Simulation summary

crystal; symmetry; system; expt.; functional; remark; result
gold(II) fluoride; No. 64; -; -; rVV10; without LO-TO splitting; highest zone-center phonon frequency 453 cm⁻¹
Co7Au; Fm-3m; -; -; DFT (PBEsol); -; lowest optical phonon at the zone centre (negative if imaginary) 90.01 cm⁻¹
IrPt3Sn8; Pm-3m; -; -; r2SCAN meta-GGA; -; formation energy -0.42 eV per atom
cadmium aluminum indium sulfide CdAlInS4; No. 82; -; -; BLYP; -; volume 28.2 Å³ per atom
RuPt intermetallic; No. 123; -; -; DFT-LDA; -; volume 13.8 Å³ per atom
yttrium scandium gallium nitride YSc2GaN4; No. 47; -; -; DFT-LDA; -; calculated smallest direct gap 0.394 eV
Sc2MgZn intermetallic; No. 123; -; -; HSEsol; -; density of states within about 0.2 eV of the Fermi level 0.650 states/eV per atom
sodium actinium lead sulfide NaAcPb2S4; No. 139; -; -; DFT (PBEsol); doubtful; static dielectric constant 83.1
MgYAu2Cd2 intermetallic; No. 164; +1.5% biaxial strain in the (0001) plane; -; HSE12; -; lowest optical phonon at the zone centre (negative if imaginary) 47.24 cm⁻¹
Ca2SnO4; Pbam; -1.5% biaxial strain in the (001) plane; unstrained Ca2SnO4 (Pbam): volume = 13.02 Å³/atom (diffraction); HISS; -; volume 12.6 Å³ per atom
TiGeSi; No. 22; -; -; SevenNet-l3i5 (machine-learned potential); -; volume 15.0 Å³ per atom
ScGeSe3; Cmc21; +1% biaxial strain in the (010) plane; -; DFT-LDA; -; density of states within about 0.2 eV of the Fermi level 0.286 states/eV per atom
magnesium lead tin selenide MgPb2SnSe4; No. 12; at 3 GPa; -; HSE06 hybrid DFT; -; "longest distance from Pb to its first shell of neighbours 3.129 Å; change in volume -5.000 %"
Ge; Cmmm; -; -; SG4; -; calculated band gap 0.00 eV
phosphorus mononitride; No. 1; -; -; rev-vdW-DF2; doubtful; lattice constant c 8.826 Å
Ti4CoCuAl4; Amm2; -; -; HSE06 hybrid DFT; -; volume 14.7 Å³ per atom
scandium aluminum nitride Sc2AlN3; No. 12; -; -; HSE06 hybrid DFT; without LO-TO splitting; highest zone-center phonon frequency 779 cm⁻¹
HfRu2In intermetallic; No. 123; -; -; DFT (PBEsol); -; "elastic constant C13 155.6 GPa; elastic constant C33 308.6 GPa; elastic constant C44 101.5 GPa; Drude plasma energy (mean over directions) 4.644 eV; Drude plasma energy (in the basal plane) 4.207 eV; Drude plasma energy (along c) 5.414 eV"
SrNiZnGa intermetallic; No. 160; -; -; PBEsol+DMFT; -; "largest lasting moment of a d shell in the paramagnet 0.057 μB; largest instantaneous moment of a d shell 0.914 μB; mass enhancement of the quasiparticles 1.116"
tantalum nitride Ta3N2; No. 167; -; -; MACE-MPA-0 (machine-learned potential); -; bulk modulus 304 GPa
magnesium hafnium carbide MgHf2C; No. 160; -; -; PET-MAD-S 1.6 (machine-learned potential); -; bulk modulus 84 GPa
CoCuSn4; P4/mmm; -; -; MACE-MPA-0 (machine-learned potential); -; formation energy -0.03 eV per atom
zirconium platinum germanide Zr4PtGe; No. 97; -; -; r2SCAN meta-GGA; -; "resistivity from phonons at 300 K (in the basal plane) 106.6 μΩ cm; resistivity from phonons at 300 K (along c) 74.58 μΩ cm; electron-phonon coupling constant λ 0.681; electrons' mean free path at 300 K 1.940 nm"
TaMoN; P4/nmm; -; volume = 12.34 Å³/atom (diffraction); r2SCAN meta-GGA; -; volume 12.3 Å³ per atom
zirconium iridium germanide ZrIrGe; No. 187; -; -; mBEEF; -; "density of states within about 0.2 eV of the Fermi level 0.691 states/eV per atom; mean Fermi velocity 3.881 10⁵ m/s"
lead germanide PbGe7; No. 115; -; -; r2SCAN meta-GGA; -; density of states within about 0.2 eV of the Fermi level 0.041 states/eV per atom
sodium indium hafnium fluoride NaInHfF6; No. 149; -; -; r2SCAN meta-GGA; without LO-TO splitting; highest zone-center phonon frequency 577 cm⁻¹
lutetium lanthanum nitride LuLaN2; No. 166; -; -; MS0; -; calculated smallest direct gap 0.553 eV
gallium aluminum arsenide Ga2AlAs3; No. 156; at 4 GPa; -; r2SCAN meta-GGA; -; "lowest optical phonon at the zone centre (negative if imaginary) 57.77 cm⁻¹; mean lattice thermal conductivity at 300 K 42.69 W/(m K); lattice thermal conductivity across the c axis at 300 K 46.02 W/(m K); mean lattice thermal conductivity at 300 K with a single isotope of each element 43.40 W/(m K)"
Li2InAlSeS3; P1; -; -; vdW-DF2; -; energy of mixing from Li2InAlSe4 and Li2InAlS4 in the I-4 structure 3.642 meV/atom
cobalt aluminum lead silicide Co2Al2PbSi; No. 74; -; -; r2SCAN+rVV10; -; calculated band gap 0.00 eV
CsLiGeF6; No. 149; -1.5% biaxial strain in the (0001) plane; -; DFT (PBEsol); -; volume 16.5 Å³ per atom